Calculated properties

Compound	Space group	System	Theory	Remark	Result	expt.
As1 H1 Li4	I4$_1$/a	-	r2SCAN+D4	-	theoretical band gap 1.37 eV	-
ordered Ge$_{0.25}$Si$_{0.75}$	P3m1	-	DFT (PBE)	-	mean electron mass 0.28 m_e	-
Ge3 Hf3 N8	P$\bar{6}$	-	DFT (PBEsol)	-	volume 14.5 Å³/atom	-
Co3 Ni1	P2/m	+0.5% uniaxial strain along [001]	EAM (force field)	-	energy relative to the unstrained cell 0.218 meV/atom; uniaxial stress, positive in tension 1.220 GPa	-
NaCl-type magnesium telluride	-	-	DFT-LDA	-	shear modulus (Hill average) 34.31 GPa; Young's modulus (Hill average) 83.91 GPa; Poisson's ratio (Hill average) 0.223; longitudinal speed of sound in a polycrystal 4.404 km/s; transverse speed of sound in a polycrystal 2.631 km/s; elastic Debye temperature 294.7 K	-
scandium aluminate (ScAlO$_3$)	R3c	-	RPBE	-	theoretical band gap 4.64 eV	-
Hf2CuAl3	Cm	-	DFT (PBEsol)	-	lattice constant a 9.706 Å; lattice constant b 4.290 Å; lattice constant c 6.215 Å; density 8.345 g/cm³; mean distance to the nearest neighbour 2.592 Å; β of the conventional cell 129.5 °	-
Nb1 S8 Ti1 V2	Pm	-	PW91	doubtful: it includes the strain energy of another functional's geometry	energy of formation -0.82 eV/atom	-
cadmium(II) iodide (CdI$_2$)	-	atomically thin sheet, +1% biaxial strain in its plane	DFT (PBEsol)	-	mean electron mass 0.46 m_e	-
Al2 Hf1 Ni1	I4/mmm	at 4.5 GPa	DFT (PBEsol)	-	volume 14.7 Å³/atom	-
tin(II) sulfide (SnS)	-	atomically thin sheet	DFT (PBEsol)	-	electron affinity 3.21 eV	-
ordered Cd$_{0.6}$Zn$_{0.4}$S$_{0.6}$Se$_{0.4}$	R3m	-3% uniaxial strain along [1-100]	DFT (PBEsol)	-	mean transverse strain 1.043 %	-
BaGe	Cmcm	-	DFT (PBE)	-	volume 33.8 Å³/atom	volume 32.45 Å³/atom (diffraction)
wurtzite SiGe	P63mc	-	DFT (PBEsol)	-	lowest optical phonon at the zone centre (negative if imaginary) 65.71 cm⁻¹	-
Si4 Ti2 V1 Zr1	Pmmm	at 12 GPa	r2SCAN+D3(BJ)-ATM	-	density of states within about 0.2 eV of the Fermi level 0.515 states/eV per atom	-
Ni1 Pt1 Si2	P2$_1$	+3% biaxial strain in the (001) plane, other dimensions held	DFT (PBE)	-	density of states within about 0.4 eV of the Fermi level 0.322 states/eV per atom; mean in-plane stress, positive in tension 9.854 GPa	-
Bi1 Hg2 K2 Sb1	P$\bar{6}$m2	at 3 GPa	LAK	-	theoretical band gap 0.00 eV	-
NbTe2	-	sheet	PET-OMat-S (machine-learned potential)	-	mean in-plane Young's modulus of the sheet 28.17 N/m	-
Ge2 S5 Sb1 Sc1	P3m1	-2% biaxial strain in the (0001) plane	rev-vdW-DF2	-	mean electron mass 0.75 m_e	-
ordered Cd$_{0.5}$Hg$_{0.5}$Te	P$\bar{4}$m2	-	PW91	-	lowest optical phonon at the zone centre (negative if imaginary) 19.83 cm⁻¹	-
WZ indium(III) phosphide	-	-	r2SCAN meta-GGA	-	volume 25.8 Å³/atom	InP (F-43m): volume 25.03 Å³/atom (diffraction)
SrPbCuO3	Imm2	at 5 GPa	MACE-MPA-0 (machine-learned potential)	-	volume 14.5 Å³/atom	-
Y3Co2Si3	Cmcm	-	DFT (PBE)	-	lattice constant a 4.086 Å; lattice constant b 10.46 Å; lattice constant c 13.61 Å	-
ordered Mg$_{0.5}$Zn$_{0.5}$O	Pm	+1% biaxial strain in the (010) plane	DFT (PBE)	-	mean electron mass 0.25 m_e	-
ordered Ge$_{0.1}$Si$_{0.9}$	I$\bar{4}$	-	SevenNet-0 (machine-learned potential)	-	bulk modulus 89 GPa	-
Al2 La1 Lu1 O6	Pm	-	r2SCAN meta-GGA	-	volume 12.1 Å³/atom	-
Co2 Cu1 I6	-	atomically thin sheet	DFT (PBE)	doubtful	net moment 0.15 μB/atom	-
ordered NbVW$_{0.5}$Mo$_{0.5}$	C2/m	-	DFT (PBE)	without LO-TO splitting	top optical phonon 387 cm-1	-
Mg3O2Se	P-3m1	-	WC	-	volume 13.0 Å³/atom	-
Sr2HfTiO6	P4/mmm	P4/mmm order with 67% unlike pairs	PET-MAD-S 1.6 (machine-learned potential)	-	volume 12.9 Å³/atom	-
Cu4 N4 Sn1	P$\bar{4}$3m	-	DFT (PBE)	doubtful: it includes the strain energy of another functional's geometry	energy of formation 0.77 eV/atom	-
thortveitite-type lutetium pyrosilicate	-	+2.4% uniaxial strain along [100]	DFT (PBEsol)	-	lattice constant a 6.907 Å; lattice constant b 8.776 Å; lattice constant c 4.694 Å; density 6.179 g/cm³; mean distance to the nearest neighbour 1.742 Å; shortest distance from O to its first shell of neighbours 1.635 Å	Lu2Si2O7 (C2/m): a = 6.762, b = 8.835, c = 4.711 Å (293 K, X-ray diffraction, on the paper's own axes); unstrained Lu2Si2O7 (thortveitite type, monoclinic, C2/m): density 6.23 g/cm³